DFT-LDA predicts that sodium (Na) (Im-3m) has an average DOS within approximately ±0.2 eV of the Fermi level of 0.432 states/eV per atom, a Fermi-surface average of vF of 10.96 10⁵ m/s, a G_VRH of 3.03 GPa, an isotropic Young's modulus in the Voigt–Reuss–Hill (VRH) scheme of 8.19 GPa, a stiffness matrix element C11 of 10.20 GPa and a stiffness matrix element C12 of 8.76 GPa. In the lab, it shows a shear modulus of 2.53 GPa, a Young's modulus of 6.8 GPa (bcc, 298 K), a C11 of 7.3 GPa (300 K) and a C12 of 6.2 GPa (300 K).
MACE-MPA-0 (machine-learned potential) gives Ni3Ag3Sb2 (P4mm) a G_VRH of 20.90 GPa, an isotropic Young's modulus in the Voigt–Reuss–Hill (VRH) scheme of 58.45 GPa, a stiffness matrix element C11 of 136.8 GPa, a stiffness matrix element C12 of 79.95 GPa, a stiffness matrix element C13 of 78.47 GPa and a stiffness matrix element C33 of 117.0 GPa.
rev-vdW-DF2 predicts that Cr2OSBr2 (Pmm2) has a formation energy per atom of -1.06 eV atom⁻¹.
r2SCAN meta-GGA predicts that BaNi2As2 (C2/m) (+0.8% biaxial strain in the (001) plane) has an average DOS within approximately ±0.2 eV of the Fermi level of 0.657 states/eV per atom.
GGA-PBEsol predicts that NiAs-type manganese antimonide (P63/mmc) has a cell volume per atom of 19.6 Å³ per atom. In the lab, MnSb (P63/mmc) shows a volume of 21.26 Å³/atom (diffraction).
GFN1-xTB (tight binding) gives diamond cubic Si (Fd-3m) (remark: without LO-TO splitting) a highest phonon wavenumber at q = 0 (without LO–TO splitting) of 440 cm^-1. As measured, it has a highest zone-centre phonon of 520.4 cm⁻¹ (diamond cubic, Raman spectroscopy).
PBE+D3 gives ordered GaSb0.25As0.75 (P-43m) a formation energy per atom of -0.30 eV atom⁻¹.
vdW-DF-C09 predicts that cubic BTO (uniaxial ε_[110] = +1.5%, ε⊥ = 0) has a strain energy Es of 3.058 meV/atom and a tension-positive uniaxial stress of 5.026 GPa.
PBE+D3(BJ) gives ZrPt3S4Se4 (P3m1) a formation energy per atom of -0.68 eV atom⁻¹.
PET-OMAD-S (machine-learned potential) predicts that wurtzite MgTe (P63mc) has a cell volume per atom of 33.3 Å³ per atom. In experiments on it, the volume is 33.00 Å³/atom (diffraction).
SevenNet-l3i5 (machine-learned potential) gives TiVO4 (I-4m2) a cell volume per atom of 11.6 Å³ per atom.
HSE06 hybrid DFT predicts that InAl3N4 (P3m1) has a calculated minimum direct band gap of 2.546 eV.
GGA-PBE gives chalcopyrite magnesium silicon phosphide (remark: without LO-TO splitting) a highest phonon wavenumber at q = 0 (without LO–TO splitting) of 465 cm^-1.
GGA-PBE gives ordered Hf0.5Ti0.5Si (Pmn21) a cell volume per atom of 16.1 Å³ per atom.
HSE06@PBE gives cubic perovskite YAlO3 (Pm-3m) a calculated minimum direct band gap of 5.383 eV.
PW91 predicts that SnSiO4 (C2221) has a calculated band-gap energy of 2.98 eV.
PET-OMat-S (machine-learned potential) predicts that Fe6PtNi5 (P4/mmm) (+0.8% uniaxial strain parallel to [110]) has a cell volume per atom of 11.8 Å³ per atom.
GFN1-xTB (tight binding) predicts that α-tin (Fd-3m) (-1% biaxial strain parallel to (001)) has a strain energy Es of 1.231 meV/atom and an average in-plane normal stress (+ tensile, − compressive) of -0.594 GPa.
MACE-MPA-0 (machine-learned potential) predicts that zirconium orthosilicate (ZrSiO4) (P-4m2) has a cell volume per atom of 10.6 Å³ per atom. Experiment gives ZrSiO4 (I41/amd) a volume of 10.99 Å³/atom (diffraction).
r2SCAN meta-GGA gives Pb2SnTiO6 (Fm-3m) (at 1.5 GPa) a me* of 0.30 m0.
DFT-LDA predicts that a two-dimensional (2D) nanosheet of Mg2SnBr6 has an electron affinity χ of 3.84 eV.
PBE+SOC gives CdSiSb2 (P4/mmm) an average DOS within approximately ±0.2 eV of the Fermi level of 0.469 states/eV per atom.
MACE-MPA-0 (machine-learned potential) predicts that NiAs-type molybdenum mononitride (P63/mmc) (-2% uniaxial strain parallel to [1-100]) has a strain energy Es of 6.826 meV/atom and a tension-positive uniaxial stress of -11.07 GPa.
MACE-MPA-0 (machine-learned potential) gives Hg2ZnTe3 (Imm2) (-1.5% uniaxial strain parallel to [100]) a strain energy Es of 1.058 meV/atom and a tension-positive uniaxial stress of -0.656 GPa.
PET-OMAD-S (machine-learned potential) gives NbMo3 (P2/m) a bulk modulus B0 of 234 GPa.
rVV10 gives Ge2As2Te5 (P-3m1) (P-3m1 order with 29% unlike pairs) a cell volume per atom of 29.0 Å³ per atom.
GGA-PBE predicts that manganese aluminum boride MAB phase (-2.4% uniaxial strain parallel to [100]) has a lattice parameter a of 2.824 Å, a b lattice parameter of 11.21 Å, a cell length c of 2.845 Å, a mass density of 5.842 g/cm3, a mean nearest-neighbour (NN) spacing of 1.997 Å and a min. B–1NN distance of 1.733 Å. Measurements on Mn2AlB2 (orthorhombic Fe2AlB2-type MAB phase, Cmmm) find a = 2.918, b = 11.038, c = 2.893 Å (single crystal, on the paper's own axes).
HSE06@PBE gives ordered ZnS0.5Se0.5 (P3m1) (under biaxial strain of +2% in the (0001) plane, other dimensions fixed) a calculated band-gap energy of 2.45 eV.
DFT-LDA gives Hf6C5 (C2/m) (+1.6% biaxial strain parallel to (001)) a cell volume per atom of 13.3 Å³ per atom.
PET-OMat-S (machine-learned potential) predicts that InAlTe3 (P63/mmc) has a G_VRH of 6.15 GPa, an isotropic Young's modulus in the Voigt–Reuss–Hill (VRH) scheme of 17.55 GPa, a stiffness matrix element C11 of 47.44 GPa, a stiffness matrix element C12 of 45.41 GPa, a stiffness matrix element C13 of 26.89 GPa and a stiffness matrix element C33 of 70.08 GPa.
GGA-PBEsol predicts that Nb2AgCu (P4mm) has a mass density of 9.186 g/cm3, a mean nearest-neighbour (NN) spacing of 2.726 Å, a lattice parameter a of 3.325 Å, a cell length c of 5.842 Å and an average distance from the Nb site to its 14 nearest neighbors of 2.956 Å.
PBE+D3(BJ) predicts that Ti3ReS5Se3 (P3m1) has a formation energy per atom of -0.95 eV atom⁻¹.